Computed values

formula; symmetry; system; functional; remark; calculated band-gap energy [eV]; observed
K4TlF5; I4, No. 79; same cell size and shape as Rb4TlF5; HSE06 hybrid DFT; -; 5.7; -
MgLa2TiO6; P2_1/c, No. 14; -; HSE06 hybrid DFT; -; 5.0; -
Sr2Ag4AlPbGe2; C2; -; vdW-DF3-opt2; -; 0.0; -
NbMoAl10; P312, No. 149; -; HSE06 hybrid DFT; -; 0.0; -
MgNbAl4; F-43m, No. 216; -; PBEsol+SOC; -; 0.0; -
La4PdPtSi6; C2, No. 5; -; HSE06 hybrid DFT; -; 0.0; -
Pd3Au2Sn; P2/m; -; HSE06 hybrid DFT; -; 0.0; -
Pt3Al; Pm-3m; -1.6% biaxial strain in the (110) plane; r2SCAN meta-GGA; -; 0.0; -
ZrAgAu4; F-43m; -; HSE06 hybrid DFT; -; 0.0; -
Sc2SbTe; R-3m, No. 166; -; GGA-PBEsol; -; 0.0; -
B5N3As2; Imm2, No. 44; -; r2SCAN meta-GGA; -; 0.0; -
CsRbScInO4; P2/m, No. 10; -; r2SCAN+D3(BJ); -; 3.4; -
8H-SiC; P63mc; +1% biaxial strain in the (0001) plane; GFN1-xTB (tight binding); -; 2.1; unstrained SiC (8-layer polytype, P63mc): band gap = 2.8 eV (optical)
Sc2ZnC; P6_3/mmc, No. 194; -; HSEsol; -; 0.0; -
Na2ScO6Cl; R-3, No. 148; -; GW (G₀W₀@HSE06); -; 4.4; -
BaSr5Ga6; Cm, No. 8; -; r2SCAN meta-GGA; -; 0.0; -
Al2PAs; P-4m2, No. 115; +2.4% uniaxial deformation along [001]; HSE06 hybrid DFT; -; 1.8; -
BeTe; R-3m; -; HSE06+D3(BJ); -; 2.5; BeTe (zinc blende, F-43m): band gap = 2.8 eV (300 K, indirect, optical reflection)
InAl3P3As; Pmm2; at 3 GPa; rMGGAC; doubtful: the run may have ended in a false, metastable or unconverged electronic or spin state; 1.9; -
Mg2As2S4BrCl; Cm, No. 8; same cell size and shape as Mg2Sb2S4BrCl; B3LYP+SOC; -; 2.1; -
BaSrH3I; C2/m, No. 12; -; HSE06 hybrid DFT; -; 3.0; -
Pb3SO4I2; Amm2, No. 38; -; HSE06 hybrid DFT; -; 2.0; -
Ba2Tl2O5; Ima2; -; HSEsol+SOC; -; 0.0; -
VW; P4/nmm, No. 129; -; PBEsol+DMFT; -; 0.0; -